| Crystal | Symmetry | System | Method | Remark | Result | expt. |
|---|---|---|---|---|---|---|
| Zn2CdMgS4 | #156 | (0001)-plane biaxial strain: +1.5%, cell clamped out of plane | DFT (r2SCAN) | - | mean NN distance 2.396 Å; shortest bond length from Mg to its first coordination sphere 2.445 Å; longest Mg–neighbour distance in the first coordination sphere 2.472 Å | - |
| CuIn4 | I4/mmm | +1.5% uniaxial strain along [100] | DFT (r2SCAN) | - | density of states N(E) averaged over approximately E_F ± 0.2 eV 0.373 states/eV per atom | - |
| NiFe3Na4O8 | #166 | - | DFT (r2SCAN) | - | largest local spin magnetic moment μ_spin 4.040 μB | - |
| PtAsCu6 | #225 | - | vdW-DF-cx | - | computed band gap 0.00 eV | - |
| Sn2CdMgO4 | #6 | using the MgCdZn2O4 cell parameters | DFT-PBE | - | computed minimum direct energy gap 0.755 eV | - |
| PtTi3Si4 | #6 | -1% biaxial strain parallel to (001) | DFT-PBEsol | - | longest Si–neighbour distance in the first coordination sphere 2.805 Å; lattice strain Δd/d_0 of the (001) planes 1.506 % | - |
| FeLiP | #129 | - | DFT (r2SCAN) | - | mean atomic volume 13.1 Å³ per atom | - |
| zirconium disulphide | - | isolated sheet, uniaxially strained by +1.5% along a shortest lattice vector, transverse dimensions unchanged | PET-OMAD-S+D3(BJ) (machine-learned potential) | - | softest optical mode frequency at q = 0 (negative if unstable) 153.2 cm-1 | - |
| indium mononitride | - | -1.5% biaxial strain parallel to (0001) | DFT-PBEsol | without LO-TO splitting | highest-frequency Γ mode without LO–TO splitting 578 cm-1 | InN (F-43m): highest zone-centre phonon = 457 cm⁻¹ (film, Raman scattering) |
| AlInPAs | #25 | - | WC | - | softest optical mode frequency at q = 0 (negative if unstable) 76.56 cm-1 | - |
| MnNb4C2S4 | #10 | ε = +3% along [100], all other strain components zero | MACE-MPA-0 (machine-learned potential) | - | strain energy per atom 8.553 meV per atom; stress along the uniaxial loading direction (positive for tension) 5.879 GPa | - |
| Al2InN3 | #9 | -0.75% biaxial strain parallel to (001) | DFT-PBEsol | - | computed minimum direct energy gap 2.113 eV | - |